Ag$_{2}$Li (space group #164)
functional: r²SCAN
mean atomic volume: 17 Å3/atom

AsB$_{2}$GaN$_{2}$ (space group #156), external pressure of 10 GPa
functional: GGA-PBEsol
mean atomic volume: 10 Å3/atom

C$_{3}$NZr$_{4}$ (space group #221)
functional: GGA-PBEsol
mean atomic volume: 12 Å3/atom

CuW$_{3}$ (space group #225)
functional: MACE-MPA-0 (machine-learned potential)
mean atomic volume: 15 Å3/atom

Ni$_{3}$Pt (space group #12), +0.5% axial strain in the [001] direction
functional: PET-OMat-S (machine-learned potential)
mean atomic volume: 12 Å3/atom

MoSe$_{2}$ (space group #205), external pressure of 1.5 GPa
functional: rev-vdW-DF2
mean atomic volume: 20 Å3/atom

AlO$_{4}$Ta (space group #115)
functional: DFT-LDA
mean atomic volume: 10 Å3/atom
lab value: AlO4Ta (C2/m): volume 11.73 Å³/atom (diffraction)

CoFeNi$_{2}$ (space group #216), external pressure of 3 GPa
functional: EAM (force field)
mean atomic volume: 11 Å3/atom

η2-AlCu (space group #12), initial space group P-1
functional: GGA-PBEsol
mean atomic volume: 14 Å3/atom
lab value: volume 14.03 Å³/atom (diffraction)

Cu$_{2}$Se$_{4}$SnZn (space group #121)
functional: GGA-PBE
mean atomic volume: 24 Å3/atom
lab value: volume 22.93 Å³/atom (diffraction)

FeNi$_{5}$O$_{6}$ (space group #12), biaxially strained by +1% in the (001) plane
functional: SevenNet-0 (machine-learned potential)
remark: not the ground state
mean atomic volume: 10 Å3/atom

B2 LiMg (space group #221), external pressure of 3 GPa
functional: PET-OMAD-S (machine-learned potential)
mean atomic volume: 18 Å3/atom

C$_{6}$Si$_{5}$Sn (space group #5), biaxially strained by +0.8% in the (100) plane
functional: GGA-PBEsol
mean atomic volume: 11 Å3/atom

N$_{6}$Ti$_{5}$Zr (space group #12)
functional: PET-OMAD-S (machine-learned potential)
mean atomic volume: 10 Å3/atom

BrMgNZn (space group #160), external pressure of 0.5 GPa
functional: r²SCAN+rVV10
mean atomic volume: 15 Å3/atom

C$_{3}$Nb$_{2}$Ta (space group #71), biaxially strained by -3.6% in the (100) plane
functional: GGA-PBE
mean atomic volume: 11 Å3/atom